Q: What does HSE06@PBE give for Al1 In1 Sb2 (space group P-4m2, #115) (sheared by +4.5% between the [001] and [110] axes)?
A: The theoretical band gap is 1.08 eV.

Task: estimate the PBE result for Ca1 O6 Pb1 Sr1 Ti1 (space group I-4, #82) (-2.25% biaxial (001) strain at constant perpendicular cell length).
Answer: theoretical band gap 1.95 eV

Task: estimate the AM05 result for C1 Cr1 In1 N1 (space group P4/mmm, #123).
Answer: theoretical band gap 0.00 eV

Q: What does GW (G₀W₀@LDA) give for rock-salt calcium monosulfide (under 0.5 GPa)?
A: The theoretical band gap is 4.19 eV.
Experimentally, CaS (Fm-3m) at ambient pressure has a band gap of 4.41 eV.

Q: What does r2SCAN give for Pb2 Se3 Sn1 (space group P-3m1, #164) (under 3 GPa) (remark: doubtful: so small a gap may close between the k-points)?
A: The theoretical band gap is 0.07 eV.
Experimentally, Pb2 Se3 Sn1 (alloy, Fm-3m) has a band gap of 0.1 eV (film, doped, 2 K, infrared Landau-level magneto-spectroscopy).

Q: What does PBEsol give for Pt2Si (space group P63/mmc) (at 6 GPa)?
A: The theoretical band gap is 0.00 eV.

Q: What does HSE06@PBE give for silicon(IV) oxide (space group C222_1, #20) (+1% [001] uniaxial strain)?
A: The theoretical band gap is 7.48 eV.
In the lab, unstrained SiO2 (quartz, P3121) shows a band gap of 9.0 eV (approximate).

Q: What does PBE give for Fe4 Mg1 Ni1 O8 (space group R3m, #160) (sheared by +2.25% between the [11-20] and [0001] axes)?
A: The theoretical band gap is 0.00 eV.
Measurements on Fe4 Mg1 Ni1 O8 (alloy, Fd-3m) find a band gap of 1.85 eV (nanostructure, diffuse reflectance).

Q: What does PBE give for Ga2 O5 Zn2 (space group P6_3/mmc, #194)?
A: The theoretical band gap is 1.13 eV.

Task: estimate the PBE result for F6 Na1 Rb1 Ti1 (space group F-43m, #216).
Answer: theoretical band gap 4.76 eV

Q: What does LDA give for molybdenum monoarsenide (space group P6_3/mmc, #194) (lattice parameters set to MoP values)?
A: The theoretical band gap is 0.00 eV.

Task: estimate the PBE+D3(BJ) result for lutetium oxide iodide (space group P4/nmm, #129).
Answer: theoretical band gap 3.24 eV